Computed values

## FeW$_4$N$_{70}$F (space group P1, triclinic)
r2SCAN+rVV10 results
density: 2.74 g/cm3
decomposition energy (negative if stable): 660 meV/atom
cohesion energy: 4.45 eV atom⁻¹

## Ag$_8$Mo$_3$O$_{16}$As (space group P-4m2, tetragonal)
DFT (r2SCAN) results
remark: the magnetic order is undecided
magnetic moment: 0.04 μB/atom

## MgCdSn2As4 (space group I-4)
HSEsol results
calculated E$_g$: 0.82 eV

## ordered Hg$_{0.25}$Zn$_{0.75}$Te (space group Pmn2$_1$, orthorhombic), (1 2 0) face
the study of adsorption in HSE06+D4 (starting from r2SCAN+rVV10's structures) results
HSE06-D4 adsorption energy of CO: -0.31 eV

## Sn$_2$TiO$_4$ (space group P4$_2$/mbc, tetragonal)
r2SCAN+rVV10 results
formation enthalpy: -2.26 eV atom⁻¹

## InGeSe$_3$ (space group P-31m, trigonal)
r2SCAN+rVV10 results
calculated E$_g$: 1.03 eV

## Cu2WMoO8 (space group P1)
DFT (r2SCAN) results
formation enthalpy: -1.72 eV atom⁻¹

## Zr$_2$PbO$_2$ (space group I4/mmm, tetragonal), neutral O vacancy
DFT (r2SCAN) results
change in total cell magnetization due to one vacancy: 0.00 μB

## Be3N2 (space group P63/mmc)
hybrid DFT (HSE06) results
calculated direct band gap: 6.19 eV
density: 2.72 g/cm3
decomposition energy (negative if stable): 33 meV/atom
experiment: density 2.71 g/cm³ (β, hexagonal, theoretical density); Be3N2 (Ia-3): band gap 3.8 eV (film, ellipsometry)

## indium oxychloride (InOCl) (space group Pmmn, orthorhombic)
r2SCAN+rVV10 results
density: 4.75 g/cm3
decomposition energy (negative if stable): -5 meV/atom
cohesion energy: 3.98 eV atom⁻¹
experiment: density 4.64 g/cm³

## Re$_2$AuPdN$_4$ (space group Pm, monoclinic)
DFT (r2SCAN) results
density: 13.10 g/cm3
decomposition energy (negative if stable): 197 meV/atom
cohesion energy: 5.13 eV atom⁻¹
electronic density of states at the Fermi level N(E$_F$): 0.27 per eV per atom

## Sn$_2$K$_2$O$_3$ (space group R32, rhombohedral)
r2SCAN+rVV10 results
shear modulus: 23 GPa
Young's modulus: 56 GPa

## Ta$_7$PbO$_{19}$ (space group C2, monoclinic)
DFT (r2SCAN) results
magnetic moment: 0.00 μB/atom

## Ga$_2$YLaCa$_2$O$_8$ (space group P2$_1$/m, monoclinic)
hybrid DFT (HSE06) results
calculated direct band gap: 5.27 eV

## TiMn$_3$N$_4$ (space group I-42m, tetragonal), neutral N vacancy
DFT (r2SCAN) results
change in total cell magnetization due to one vacancy: 1 μB

## Y$_7$LiSi$_8$ (space group Pmmn, orthorhombic)
DFT (r2SCAN) results
density: 4.14 g/cm3
decomposition energy (negative if stable): 29 meV/atom
cohesion energy: 5.04 eV atom⁻¹
electronic density of states at the Fermi level N(E$_F$): 0.45 per eV per atom

## ZnSi$_3$C$_2$N$_2$ (space group P-4m2, tetragonal)
DFT (r2SCAN) results
hydrogenic donor binding energy: 66.0 meV
a$_B$* of a hydrogen-like donor: 11.4 Å
effective static dielectric constant seen by a point charge: 9.5

## AlCa$_3$N$_3$ (space group P2$_1$/c, monoclinic)
r2SCAN+rVV10 results
incompressibility: 105 GPa

## MgC2 (space group P42/mnm)
DFT (r2SCAN) results
calculated E$_g$: 2.90 eV

## platinum (Pt), (1 1 1) face
RPBE results
RPBE adsorption energy of O: 1.50 eV
RPBE adsorption energy of CO: -1.42 eV
RPBE ΔΔE_ads (O − CO): 2.92 eV

## TaAcO$_4$ (space group C2/c, monoclinic)
r2SCAN+rVV10 results
formation enthalpy: -3.55 eV atom⁻¹

## SnSr$_2$Se$_4$ (space group Ama2, orthorhombic)
r2SCAN+rVV10 results
average volume per atom: 30.2 Å³/atom

## Zr$_6$Te$_5$ (space group Amm2, orthorhombic)
r2SCAN+rVV10 results
formation enthalpy: -0.94 eV atom⁻¹

## Sn$_3$B$_4$O$_{12}$ (space group R-3, rhombohedral)
hybrid DFT (HSE06) results
calculated direct band gap: 3.64 eV
calculated SOC-corrected band gap: 3.23 eV